Computed values

| crystal | symmetry | system | observed | theory | theoretical smallest direct gap [eV] |
|---|---|---|---|---|---|
| La2YAl3O9 | P-3m1 | +1.6% uniaxial strain along [11-20], other dimensions held | - | AM05 | 3.325 |
| HfO2 | Pca21 | -0.8% uniaxial strain along [010] | unstrained HfO2 (monoclinic, P21/c): smallest direct gap = 5.61 eV (powder, 300 K, diffuse reflectance) | HSE06@PBE | 6.554 |
| InGaAlP3 | Imm2, #44 | - | - | DFT-PBEsol | 1.422 |
| petedunnite (CaZnSi2O6) | - | - | - | PBE0@PBE | 7.390 |
| C | Fd-3m, #227 | -2% uniaxial deformation along [001] | unstrained C (Fd-3m): smallest direct gap = 7.3 eV (ultraviolet reflectance with Kramers-Kronig analysis) | HSE06@PBE | 6.535 |
| NaLaZr2O6 | Fm-3m, #225 | - | - | DFT-PBE | 2.536 |
| Sc2AlN3 | Immm | - | - | r²SCAN+rVV10 | 2.063 |
| SnSi3O8 | Fmm2 | - | - | SCAN | 4.221 |
| ordered Mg0.5Cd0.25Zn0.25S | I-42m, #121 | biaxially strained by +1.2% in the (001) plane | - | DFT-PBE | 2.232 |
| RbYCdN2 | P222, #16 | biaxially strained by +2.4% in the (100) plane | - | PBE0@PBE | 1.740 |
| ordered CdS0.25Se0.5Te0.25 | Pmm2, #25 | - | - | revPBE | 0.644 |
| hexagonal CdTe | - | (0001) plane strained biaxially by +3%, remaining dimensions unchanged | CdTe (wurtzite, P63mc): band gap = 1.53 eV (nanostructure, micro-photoluminescence) | r²SCAN+rVV10 | 0.866 |
| ordered Ga0.5Al0.5As | Cm, #8 | biaxially strained by +1.6% in the (100) plane | - | WC | 0.826 |
| Hf2ZrTiN4Br4 | - | sheet, +2.25% biaxial strain in its plane | - | DFT (LDA) | 1.184 |
| B4 MgO | - | - | MgO (rock salt, Fm-3m): band gap = 7.7 eV | PBE+D3(BJ) | 3.441 |
| ordered KBr0.5I0.5 | P4/mmm, #123 | +6.75% [100]/[001] shear strain | - | HSE06@PBE | 4.255 |
| Mg2PCl | P-6m2 | - | - | DFT-HSE06 | 2.041 |
| ordered Al0.75In0.25P | Amm2, #38 | +1.5% uniaxial deformation along [100] | - | AM05 | 1.500 |
| LuTaO4 | P-4m2, #115 | pressure: 4.5 GPa | - | PBE0@PBE | 5.891 |
| SnGe2O6 | C222, #21 | pressure: 5 GPa | - | HSE06@PBE | 4.427 |
| 3R-WSe2 | - | pressure: 1 GPa | WSe2 (P63/mmc) at ambient pressure: smallest direct gap = 1.62 eV (300 K, piezoreflectance) | DFT-PBEsol | 1.735 |
| Sr2ZrSnO6 | I4/m, #87 | - | - | HSE06@PBE | 6.048 |
| TiSnPt2S8 | C2/m, #12 | - | - | DFT-HSE06 | 1.335 |
| Ag2S | Cmcm | -2.4% biaxial strain in the (001) plane, other dimensions held | unstrained Ag2S (P21/c): band gap = 1.0 eV (300 K) | HSE06@PBE | 2.139 |
| AlB5N6 | P3m1, #156 | +2% uniaxial deformation along [1-100] | - | HSE06@PBE | 6.174 |
| Tl2As2HfS6 | P-3, #147 | - | - | HSE06@PBE | 2.651 |
| ordered Sr0.5Ca0.5HfO3 | P4/mmm, #123 | pressure: 3 GPa | - | DFT-PBEsol | 3.769 |
| PbCdSeTe | R3m | at 3 GPa | - | DFT-HSE06 | 1.301 |
| palmierite-type Sr3V2O8 | - | -1.2% uniaxial deformation along [0001] | unstrained Sr3V2O8 (R-3m): optical gap = 3.75 eV (powder, diffuse reflectance edge) | DFT-PBEsol | 3.780 |
| GeScSbTe4 | - | sheet | - | DFT-PBE | 0.743 |
| AgAu3O2 | R-3m, #166 | (0001) plane strained biaxially by +1.5%, remaining dimensions unchanged | - | HSE06@PBE | 1.967 |
| ScPbPBr2 | P-6m2, #187 | pressure: 3 GPa | - | HSEsol | 1.372 |